GGA-PBEsol gives zinc silicon nitride (ZnSiN$_{2}$) (R3m, #160) a bulk modulus B of 185 GPa. PBE0@PBE predicts that a film with its surfaces parallel to the (11$\bar{2}$0) planes of aluminum nitride (AlN) (thickness: approx. 8 Å) has an ionisation energy of 6.95 eV. r²SCAN predicts that a neutral missing In atom (site 2 of 2) in In$_{2}$GaSb$_{3}$ (P3m1, #156) (calculated in a cell of 24 atoms) has a density of states N(E) averaged over approximately E$_{F}$ ± 0.4 eV of 0.380 states/eV per atom. GGA-PBE gives Ti substituting for Sb (site 2 of 3) in a sheet of ScSb3Se2Te4 (1 in 6) a total spin magnetic moment of the cell of 1 μB and a maximum atom-resolved spin moment of 0.721 μB. LDA predicts that VMnO3 (R32) has a maximum atom-resolved spin moment of 3.859 μB. Experimentally, NiSi (Pnma) has a volume of 12.09 Å³/atom (diffraction). r2SCAN+rVV10 predicts that nickel monosilicide (NiSi) (Pmmn, #59) has a mean atomic volume of 11.3 Å^3/atom. GGA-PBEsol predicts that the Li$_{2}$TaSbO$_{6}$ (11$\bar{2}$0) surface (R$\bar{3}$, #148) (film thickness 5.2 Å) has a surface energy of 1.11 J m-2. LDA gives HfSiC$_{2}$ (P3m1, #156) a calculated maximum gap around the Fermi energy of 0.804 eV and a calculated HOMO-LUMO energy gap ΔE$_{HL}$ of 0.804 eV. PET-OMat-S (machine-learned potential) gives a neutral Se vacancy in HfReS2Se2 (P-6m2) (24-atom cell, from the pure elements) (remark: doubtful: it includes the strain energy of another functional's geometry) a formation enthalpy of 1.94 eV. GGA-PBEsol predicts that ordered Mg$_{0.75}$Zn$_{0.25}$F$_{2}$ (Immm, #71) (remark: doubtful) has a hole eff. mass (directional harmonic avg.) of 2.081 m_e. Experimentally, Cu3AsSe4 (sphalerite) has a density of 5.61 g/cm³ (experimental). r²SCAN predicts that Cu$_{3}$AsSe$_{4}$ (Fmm2, #42) has a lattice parameter a of 7.869 Å, a b of 7.870 Å, a c lattice constant of 11.07 Å, a crystallographic density D$_{x}$ of 5.635 g/cm3, a ⟨d$_{NN}$⟩ of 2.393 Å and an average distance from As to its 4 nearest neighbors of 2.455 Å. GGA-PBEsol gives a neutral missing Cd atom (next to 2 Cd and 6 Pt) in Sr$_{2}$Pt$_{5}$Cd$_{5}$ (Amm2, #38) (calculated in a cell of 36 atoms) a density of states N(E) averaged over approximately E$_{F}$ ± 0.4 eV of 0.405 states/eV per atom. GGA-PBE predicts that a neutral missing Te atom (site 5 of 6) in Cd$_{5}$HgTe$_{6}$ (P3m1, #156) (calculated in a cell of 36 atoms) has an average outward displacement of the defect's nearest neighbors of -0.084 Å and a largest host-atom relaxation distance of 1.303 Å. LDA gives a La atom occupying a Sr lattice site in strontium disilicide (SrSi$_{2}$) (P4$_{1}$32, #213) (substitution level 1/16) (remark: doubtful: it includes the strain energy of another functional's geometry) a ΔE$_{sub}$ of -0.11 eV. PET-OMat-S (machine-learned potential) predicts that the ordered Zr$_{0.5}$Ti$_{0.5}$N (10$\bar{1}$0) surface (R$\bar{3}$m, #166) (film thickness 3.6 Å) has a surface energy of 2.27 J m-2. r²SCAN predicts that the (10-10) surface of Ga5AlN6 (P31m) (14.3 Å film) has a calculated smallest direct gap of 2.484 eV. optB88-vdW gives YScIn2N4 (R-3m) a calculated maximum gap around the Fermi energy of 1.915 eV and a calculated HOMO-LUMO energy gap ΔE$_{HL}$ of 1.915 eV. Measurements on Fe2O3 (α, corundum, R-3c) find an ordered moment of 5 μB (for Fe). GGA-PBEsol predicts that ferric oxide (Fe$_{2}$O$_{3}$) (R$\bar{3}$c, #167) has a density of states N(E) averaged over approximately E$_{F}$ ± 0.2 eV of 0.777 states/eV per atom, a DOS spin polarization near E$_{F}$ of -99.05 % and a maximum atom-resolved spin moment of 0.854 μB. SCAN gives La$_{2}$Pt$_{3}$AuSi$_{4}$ (Amm2, #38) (remark: doubtful: it includes the strain energy of another functional's geometry) a formation energy from the elements of -1.17 eV/atom. r²SCAN predicts that ordered Na$_{3}$BSe$_{2.5}$S$_{0.5}$ (P1, #1) has an avg. NN distance (Se) of 1.985 Å. GGA-PBEsol gives neutral Ga on the Ti site in TiGa$_{3}$ (Pm$\bar{3}$m, #221) (calculated in a cell of 32 atoms) a density of states N(E) averaged over approximately E$_{F}$ ± 0.4 eV of 0.487 states/eV per atom. In experiments on CdS (F-43m), the volume is 24.81 Å³/atom (diffraction). GGA-PBEsol gives rock-salt cadmium sulfide (Fm$\bar{3}$m, #225) a mean atomic volume of 19.7 Å^3/atom. r²SCAN gives Hg substituting for In in In3ScAl2N6 (P31m) (1 in 9) a ΔE$_{sub}$ of 3.77 eV. Experimentally, MgZn2O3 (alloy, P63mc) has a band gap of 3.99 eV (film, optical transmission). GGA-PBEsol predicts that MgZn$_{2}$O$_{3}$ (R3, #146) has a calculated maximum gap around the Fermi energy of 1.462 eV and a calculated HOMO-LUMO energy gap ΔE$_{HL}$ of 1.462 eV. Experimentally, bulk Cs2O (R-3m) has a smallest direct gap of 2.2 eV (powder, 4.2 K, optical absorption). PBE0@PBE gives a (11$\bar{2}$0)-oriented surface of cesium oxide (Cs$_{2}$O) (R$\bar{3}$m, #166) (film thickness 10.7 Å) a calculated smallest direct gap of 2.555 eV. GGA-PBEsol gives a film with its surfaces parallel to the (001) planes of hafnium carbide (HfC) (roughly 12 Å in thickness, outermost Hf sites occupied by Ti) a density of states N(E) averaged over approximately E$_{F}$ ± 0.2 eV of 0.183 states/eV per atom. LDA predicts that Rb$_{3}$AuGe$_{4}$ (Pmmn, #59) has a formation energy from the elements of -0.31 eV/atom. r²SCAN gives a neutral Lu interstitial in LuScSi2O7 (C2) (33-atom cell, from the pure elements) (remark: doubtful) a formation enthalpy of 3.83 eV. GGA-PBE gives lithium metathiogermanate (Li$_{2}$GeS$_{3}$) (Cc, #9) a lattice parameter a of 6.661 Å, a b of 12.01 Å, a c lattice constant of 6.490 Å, a crystallographic density D$_{x}$ of 2.420 g/cm3, a ⟨d$_{NN}$⟩ of 2.285 Å and a lattice parameter β (conventional cell) of 105.0 degrees. r²SCAN gives ordered TiNiGe$_{0.5}$Si$_{0.5}$ (P2$_{1}$/m, #11) a mean atomic volume of 13.4 Å^3/atom. GGA-PBEsol gives the ordered HgSe$_{0.8}$Te$_{0.2}$ (100) surface (I$\bar{4}$m2, #119) (film thickness 4.4 Å) a CBM depth below vacuum of 4.18 eV. GGA-PBEsol gives a neutral Ba vacancy in BaSrMn2O6 (P63/mmc) (40-atom cell) (remark: not the ground state) an average outward displacement of the defect's nearest neighbors of 0.008 Å and a largest host-atom relaxation distance of 0.124 Å.